Compound  Space group  System  Functional  Remark  Energy of formation [eV per atom]  measured
SnSiO4  P-42_1m  -  BLYP+D3(BJ)  doubtful: it includes the strain energy of another functional's geometry  -2.2  -
WSeTe  -  free-standing 2D crystal  rSCAN  doubtful: it includes the strain energy of another functional's geometry  -0.3  -
HfZrTi2Ge4  Pmm2  1 + 1 superlattice  rev-vdW-DF2  -  -0.5  -
lead iodide (PbI2)  -  free-standing 2D crystal  revPBE+D3  -  -0.9  -
Co2GeSi  P21/m  -  SCAN  doubtful: it includes the strain energy of another functional's geometry  -0.3  -
Co2SSe  P-6m2  -  PBE  -  -0.2  -
titanium tin selenide (TiSnSe4)  I-4  1 + 1 superlattice  PW91  -  -0.6  -
ZrSnS2SeTe  P3m1  2 + 2 superlattice  optB88-vdW  doubtful: it includes the strain energy of another functional's geometry  -0.9  -
intermetallic Li2AgBi  F-43m  -  PBEsol  -  -0.4  -
tantalum niobium vanadium carbide (Ta2NbVC2)  P3m1  1 + 1 superlattice  revPBE  -  -0.6  -
rock-salt NaCl  Fm-3m  -  PBEsol  -  -1.9  formation enthalpy -411.2 kJ/mol (298 K, Kubaschewski thermochemical tables)
strontium hydride (SrH2)  Fm-3m  -  PET-OMat-S+D3(BJ) (machine-learned potential)  -  -0.6  SrH2 (α, PbCl2 type, Pnma): formation enthalpy -177 kJ/mol (298 K)
intermetallic WMo2  Fmmm  -  r2SCAN  -  0.0  -
La2Pt2SiGe  Pmm2  2 + 2 superlattice  r2SCAN  -  -1.2  -
Ti2CuRuNi2Al2  P4mm  1 + 1 superlattice  r2SCAN  doubtful: it includes the strain energy of another functional's geometry  -0.5  -
WMoP2SbAs  Pm  2 + 2 superlattice  rSCAN  -  -0.2  -